Calculated properties

Task: estimate the HSE result for CsPrSiO4 [P21/m] (remark: 4f levels left out).
Answer: theoretical smallest direct gap 6.25 eV

Q: What does HSE give for Rb2Mn2US6 [C2/m]?
A: The theoretical smallest direct gap is 0.06 eV.

Q: What does r2SCAN+rVV10 give for C11H6Li2N6O [Ima2]?
A: The theoretical smallest direct gap is 3.16 eV.

Q: What does HSE give for Cs2MgZnP2 [Ibam]?
A: The theoretical smallest direct gap is 1.50 eV and the theoretical SOC-corrected band gap is 1.47 eV.

When YbAlO3 (Pnma) is measured, the optical gap is 5.0 eV (295 K, optical absorption edge).
Q: What does HSE give for YbAlO3 perovskite?
A: The theoretical smallest direct gap is 4.60 eV.

Q: What does HSE give for Ti2(PO4)2(SeO4) [Cc]?
A: The theoretical smallest direct gap is 4.35 eV and the theoretical SOC-corrected band gap is 4.35 eV.

Task: estimate the HSE result for Pb2SnS2Cl2 [C2/m].
Answer: theoretical smallest direct gap 1.81 eV, theoretical SOC-corrected band gap 1.52 eV and theoretical spin-orbit-corrected direct band-gap energy 1.67 eV

Q: What does r2SCAN+rVV10 give for Rb2Zn2AsP [P-6m2]?
A: The theoretical smallest direct gap is 0.82 eV.

Q: What does r2SCAN+U+rVV10 give for KMnBr5 [P-1]?
A: The theoretical smallest direct gap is 0.58 eV.

Task: estimate the HSE result for K3PrBi2Se6 [C2/m] (remark: 4f levels left out).
Answer: theoretical smallest direct gap 2.70 eV

Task: estimate the HSE result for Li5SbS3I2 [Pnnm].
Answer: theoretical smallest direct gap 3.41 eV, theoretical SOC-corrected band gap 3.37 eV and theoretical spin-orbit-corrected direct band-gap energy 3.37 eV

Task: estimate the r²SCAN result for Cs2(PF6)F2 [C2/m].
Answer: theoretical smallest direct gap 2.45 eV

Task: estimate the r²SCAN result for Pa(BH4)3 [Fm-3c].
Answer: theoretical smallest direct gap 0.34 eV and theoretical SOC-corrected band gap 0.13 eV

Task: estimate the HSE result for YGaTe3 [Ama2].
Answer: theoretical smallest direct gap 1.16 eV, theoretical SOC-corrected band gap 0.83 eV and theoretical spin-orbit-corrected direct band-gap energy 0.93 eV

Q: What does HSE give for Li2CeCoF8 [Cmmm]?
A: The theoretical smallest direct gap is 1.74 eV.

Q: What does HSE give for Ba2HfSe4 [P21/m]?
A: The theoretical smallest direct gap is 2.89 eV, the theoretical SOC-corrected band gap is 2.87 eV and the theoretical spin-orbit-corrected direct band-gap energy is 2.87 eV.

Task: estimate the HSE result for K2MoOS3 [Pnma].
Answer: theoretical smallest direct gap 2.45 eV and theoretical SOC-corrected band gap 2.44 eV

Q: What does r²SCAN give for KLu2F7 [Cmmm]?
A: The theoretical smallest direct gap is 6.62 eV.

Task: estimate the HSE result for Li2ZnRhF8 [Cmmm].
Answer: theoretical smallest direct gap 2.17 eV

Experimentally, Mg0.75Cd0.25Te (alloy, F-43m) has a band gap of 2.8 eV (film).
Task: estimate the HSE result for ordered Mg0.75Cd0.25Te [P-43m].
Answer: theoretical smallest direct gap 2.76 eV, theoretical SOC-corrected band gap 2.47 eV and theoretical spin-orbit-corrected direct band-gap energy 2.47 eV

Task: estimate the HSE result for Y2MgVO6 [R-3].
Answer: theoretical smallest direct gap 2.92 eV

Q: What does HSE give for Ag3VO4 [Pmn21]?
A: The theoretical smallest direct gap is 2.14 eV and the theoretical SOC-corrected band gap is 2.08 eV.

Task: estimate the r²SCAN result for ordered Hg0.75Cd0.25F2 [Pm-3m].
Answer: theoretical smallest direct gap 1.91 eV and theoretical SOC-corrected band gap 1.54 eV

Q: What does HSE give for C26H10F2N4S2 [P-1]?
A: The theoretical smallest direct gap is 0.93 eV and the theoretical SOC-corrected band gap is 0.89 eV.